Crystal; Symmetry; Case; Theory; Remark; Result; experiment
CsIF6; R-3; S substituting for F, 1 in 18; B3PW91; -; "computed largest gap near E_F 2.787 eV; computed E_LUMO − E_HOMO 2.020 eV; net μ_spin per cell 1 μ_B; maximum local spin moment 0.197 μ_B"; -
Rb2ZrCl4Br2; I4/m, tetragonal; -; GW (G₀W₀@r2SCAN); -; "computed largest gap near E_F 5.821 eV; computed E_LUMO − E_HOMO 5.821 eV"; Rb2ZrCl4Br2 (alloy, Fm-3m): optical gap 3.78 eV (optical band gap)
tetragonal SrTiO3; -; arsenic-on-titanium substitution, 1 in 8; HSE06; -; "computed largest gap near E_F 3.425 eV; computed E_LUMO − E_HOMO 0.000 eV"; undoped SrTiO3 (perovskite, I4/mcm): band gap 3.22 eV (single crystal, 8 K, photoluminescence)
Sr3In2As4; C2/m, monoclinic; neutral vacant strontium site (10-fold site), 27-atom cell; HSE06; -; "computed largest gap near E_F 0.677 eV; computed E_LUMO − E_HOMO 0.000 eV"; -
CdI3; C2, monoclinic; chlorine-on-iodine substitution (site 2 of 4), 1 in 36; HSE06; doubtful: it relaxed to a cell whose proportions differ from the given one's by over 8%; "computed largest gap near E_F 2.663 eV; computed E_LUMO − E_HOMO 2.663 eV"; -
SrY2F8; P4/mmm, tetragonal; -; HSE06; -; "computed largest gap near E_F 9.056 eV; computed E_LUMO − E_HOMO 9.056 eV"; -
Mg5Cd3S8; P-4, tetragonal; neutral magnesium interstitial, 32-atom cell; PBE0; -; "computed largest gap near E_F 2.081 eV; computed E_LUMO − E_HOMO 1.513 eV"; -
InAl3N4; Pm, monoclinic; -; HSE06; -; "computed largest gap near E_F 3.517 eV; computed E_LUMO − E_HOMO 3.517 eV"; -
Si6CGe5; C2, monoclinic; tin-on-silicon substitution (site 2 of 3), 1 in 24; r2SCAN+D3(BJ)-ATM; -; "computed largest gap near E_F 0.414 eV; computed E_LUMO − E_HOMO 0.414 eV"; -
wattersite (CrHg5O6); -; neutral vacant mercury site (site 2 of 3), 24-atom cell; HSE06; -; "computed largest gap near E_F 1.889 eV; computed E_LUMO − E_HOMO 1.889 eV"; -
YInAl6N8; Pm; Hg substituting for Al (site 2 of 6), 1 in 12; PBEsol; -; "computed largest gap near E_F 1.337 eV; computed E_LUMO − E_HOMO 0.000 eV"; -
Y3ScIn4N8; Cm, monoclinic; titanium-on-indium substitution (site 3 of 4), 1 in 8; PBEsol; -; "computed largest gap near E_F 1.058 eV; computed E_LUMO − E_HOMO 0.000 eV"; -